## SnGe2SiO8 (space group P2/m)
r2SCAN results
computed lowest direct band-gap energy E_dir: 2.638 eV

## YAgS2 (space group P-421m)
DD-r2SCANH results
computed lowest direct band-gap energy E_dir: 2.533 eV

## InAlSb2 (space group R3m)
B3PW91 results
computed lowest direct band-gap energy E_dir: 1.354 eV

## Sc3GaN4 (space group Pmmm), +1.6% biaxial strain in the (010) plane
PBEsol0 results
computed lowest direct band-gap energy E_dir: 2.169 eV

## InTaF6 (space group R-3m)
HSE06 results
computed lowest direct band-gap energy E_dir: 4.919 eV

## LiZn2ScO4 (space group I-42m)
DD-RSH-CAM results
computed lowest direct band-gap energy E_dir: 6.250 eV

## BaBi2O4 (space group C2/m), at 3 GPa
HSE06+D3(BJ) results
computed lowest direct band-gap energy E_dir: 3.560 eV

## RbLaPbF6 (space group P3), on the lattice of CsLaPbF6
r2SCANh results
computed lowest direct band-gap energy E_dir: 6.422 eV

## baddeleyite (zirconia)
DD-r2SCANH results
computed lowest direct band-gap energy E_dir: 5.990 eV
experiment: smallest direct gap = 5.3 eV (monoclinic, electron energy loss spectroscopy)

## antifluorite dimagnesium carbide, +1.5% biaxial strain in the (110) plane
B3LYP results
computed lowest direct band-gap energy E_dir: 2.645 eV

## Sc5C3N (space group P63mc)
HSE06 results
computed lowest direct band-gap energy E_dir: 0.684 eV

## Tl3SeCl (space group C2/m)
rVV10 results
computed lowest direct band-gap energy E_dir: 0.844 eV

## SnSi7 (space group Pmm2), on the lattice of GeSi7
AK13 results
computed lowest direct band-gap energy E_dir: 1.075 eV

## 10H-silicon carbide (space group P3m1), +1% uniaxial strain along [0001], other dimensions held
HSE06 results
computed lowest direct band-gap energy E_dir: 4.143 eV
experiment: unstrained SiC (3C, F-43m): smallest direct gap = 5.8 eV (X5v-X1c critical point transition, assigned with band calculation, reflectivity)

## pyrochlore lutetium titanate, at 1.5 GPa
HSEsol results
computed lowest direct band-gap energy E_dir: 4.305 eV

## chalcopyrite copper gallium diselenide (space group I-42d), +0.75% biaxial strain in the (110) plane
r2SCAN+D3(BJ) results
computed lowest direct band-gap energy E_dir: 0.602 eV
experiment: unstrained CuGaSe2 (I-42d): band gap = 1.6 eV